r²SCAN+rVV10 with HSE06 band edges predicts that MoO₃ (100) (Pnma) on top of PbS (100) (Fm3̄m) (remark: this method missed its lab check) has a conduction-band offset (MoO₃ minus PbS) of 0.27 eV.
r²SCAN + SOC predicts that V₄FeRh in P4/mmm, no. 123 has a magnetocrystalline anisotropy constant of -0.33 MJ/m³ and a magnetocrystalline anisotropy energy of -0.032 meV per magnetic atom.
HSE06 hybrid DFT gives Hᵢ-P_Ge in α-quartz GeO₂ in P3₁21, no. 152 (remark: the host may rearrange around P_Ge–H_i(0)) a transition level (2+/0) above E_v of 3.94 eV and a transition level (2+/0) below E_c of 1.61 eV.
r2SCAN meta-GGA predicts that LaMgPt₂Zn₂ in P3̄m1, no. 164 has a platinum electric field gradient (V_zz) of 20.5 ×10²¹ V/m² and a η_Q(Pt) of 0.00.
Experiment gives NdPt2 (Fd-3m) a formation enthalpy of -293.8 kJ/mol (powder, direct synthesis calorimetry). PBE0 predicts that NdPt2 in Fd-3m has an E_form of -1.20 eV atom⁻¹.
r2SCAN meta-GGA predicts that Pt₂CuAu in R3̄m, no. 166 has a gold electric field gradient (V_zz) of 1.71 ×10²¹ V/m², a η_Q(Au) of 0.00, a modulus of the gold nuclear quadrupole coupling e²Qq/h of 22.6 MHz and a frequency of the uppermost Au NQR line of 11.3 MHz.
r²SCAN with HSE06 band edges predicts that the Mg_Ga defect in Cu₂GaAlO₄ in P3̄m1, no. 164 (growth conditions most conducive to defect formation) (remark: further charges may be stable) has a formation energy (E_F = E_g/2) of -0.04 eV.
r²SCAN+rVV10 predicts that Y₃Au₃Bi₄ in I4̄3d, no. 220 has a gold electric field gradient (V_zz) of 0.85 ×10²¹ V/m², a η_Q(Au) of 0.00, a modulus of the gold nuclear quadrupole coupling e²Qq/h of 11.3 MHz and a frequency of the uppermost Au NQR line of 5.64 MHz.
r2SCAN meta-GGA predicts that MnVSe3 in P21/m has a d_NN(V–Se) of 2.42 angstrom and a d_NN(Mn–Se) of 2.55 angstrom.
r²SCAN + SOC predicts that Lu₂MgCrO₆ in P1̄, no. 2 has an orbital moment of Cr with magnetisation in the [0.63 1 0.53] direction of -0.035 μ_B and an orbital moment of Cr with magnetisation in the [1 0.16 0.02] direction of -0.032 μ_B.
r2SCAN meta-GGA predicts that the 197Au Mössbauer spectrum of Ca4Pt2Au in R-3m has an Au Mössbauer ΔE_Q of -0.03 mm/s.
r²SCAN + SOC gives Ti2Ni3Rh3 in Pmmm a magnetocrystalline anisotropy constant of 0.061 MJ/m³, a magnetocrystalline anisotropy energy of 0.0097 meV per magnetic atom, an anisotropy field B_a of 0.73 T, a hardness parameter κ of 1.32 and a BH_max limit of 9 kJ/m³.
r2SCAN meta-GGA predicts that La₂RhIrSn₄ in Amm2, no. 38 has an iridium electric field gradient (V_zz) of -1.42 ×10²¹ V/m², a η_Q(Ir) of 0.44, a modulus of the iridium nuclear quadrupole coupling e²Qq/h of 28.1 MHz and a frequency of the uppermost Ir NQR line of 14.5 MHz.
r2SCAN meta-GGA predicts that CsAuI₄O₁₂ in P1̄, no. 2 has a modulus of the gold nuclear quadrupole coupling e²Qq/h of 52.1 MHz and a frequency of the uppermost Au NQR line of 27.7 MHz.
r²SCAN+rVV10 gives Ta₂C (011̄1) (P3̄m1)/SiO₂ (100) (I4̄2d) an interface dipole (ID) of -0.38 eV.
r²SCAN+rVV10 gives Cu (111) on a TiO₂ (110) (rutile structure) substrate (remark: this method failed a lab check: a work of adhesion's change between two substrates) an interfacial cleavage energy of 0.86 J m⁻², an adhesion work (no more than twice the surface energy of the metal) of 0.86 J m⁻² and a wetting angle of 122 deg.
r²SCAN shifted to the HSE06 gap predicts that K₃Ru₂O₆ in R3, no. 146 has an α at 589 nm (direct transitions only) of 37 per μm.
r²SCAN with HSE06 band edges gives interstitial Zn in BaZnO2 in P3121 (in the growth that favours it most) (remark: further charges may be stable) a formation energy (E_F = E_g/2) of 0.79 eV.
r²SCAN+U gives Sr₂Mn₂SnO₈ in C2/m, no. 12 a u_rms(Sn) along a at 298 K of 0.067 angstrom, a root-mean-square displacement of tin atoms along b at 298 K of 0.067 angstrom, a √⟨u_c²⟩ of Sn at 298 K of 0.053 angstrom, a u_rms(O) along a at 298 K of 0.081 angstrom, a root-mean-square displacement of oxygen atoms along b at 298 K of 0.079 angstrom and a √⟨u_c²⟩ of O at 298 K of 0.076 angstrom.
r²SCAN with HSE06 band edges gives the Auᵢ defect in Ba₄AgAuO₆ in Cmcm, no. 63 (growth conditions most conducive to defect formation) (remark: further charges may be stable) a defect formation energy at the valence band maximum (q = +1) of 1.34 eV.
r²SCAN+rVV10 predicts that Os (0001) on a MgO (001) (rock salt type) substrate has an interlayer distance at the interface of 2.94 angstrom.
r²SCAN + SOC gives V₄MnRh₅ in P4/mmm, no. 123 a Mn orbital moment for magnetization along the c axis of 0.010 μ_B and an orbital contribution to the Mn magnetic moment with spins oriented along the a axis of 0.013 μ_B.
r2SCAN meta-GGA gives Cr₁₆SiC₄ in C2/m, no. 12 a relative change in magnetic moment per unit volumetric strain, (dM/M)/(dV/V) of 5.07 and a hydrostatic bulk modulus of 121 GPa.
HSE06 + SOC gives TiPtSi in F4̄3m, no. 216 an undoped Seebeck coefficient at 900 K in the density-of-states scattering model of -533 μV/K.
r2SCAN meta-GGA predicts that the 193Ir Mössbauer spectrum of HfZr2IrAu2Al3 in Amm2 has an Ir Mössbauer ΔE_Q of -2.06 mm/s, an iridium electric field gradient (V_zz) of -13.3 ×10²¹ V/m² and a η_Q(Ir) of 0.06.
r²SCAN with HSE06 band edges gives interstitial Ti in Zr3TiO8 in I-42m (in the growth that favours it most) (remark: further charges may be stable) a formation energy (E_F = E_g/2) of -0.84 eV.
r²SCAN+rVV10 with HSE06 band edges predicts that BiOF (001) (P4/nmm) on top of Pb₂ZrTiO₆ (110) (I4mm) [perovskite (100)] has a valence-band offset (BiOF minus Pb₂ZrTiO₆) of -1.94 eV and a conduction-band offset (BiOF minus Pb₂ZrTiO₆) of -0.97 eV.
r2SCAN meta-GGA gives the Mössbauer signal from 197Au nuclei in Y₃RhAu₂Zn₃ in P6̄2m, no. 189 an Au Mössbauer ΔE_Q of 1.16 mm/s, a gold electric field gradient (V_zz) of 10.9 ×10²¹ V/m² and a η_Q(Au) of 0.00.
r2SCAN meta-GGA predicts that Zr4Co3Rh in Pm has a Θ_CW of -150 K and a spin wave (SW) bandwidth W_SW of 174 meV.
r²SCAN + SOC gives Ni₁₂IrGe₃ in P4/mmm, no. 123 an Ir orbital moment for magnetization along the c axis of 0.133 μ_B and an orbital contribution to the Ir magnetic moment with spins oriented along the a axis of 0.205 μ_B.
r2SCAN meta-GGA predicts that LaCoIn in Pnma, no. 62 has an AFM–PM transition temperature T_N of 190 K and a Θ_CW of 33 K.
r²SCAN + SOC gives HfMn₂Al₅ in I4/mmm, no. 139 a Mn orbital moment for magnetization along the c axis of 0.023 μ_B and an orbital contribution to the Mn magnetic moment with spins oriented along the a axis of 0.026 μ_B.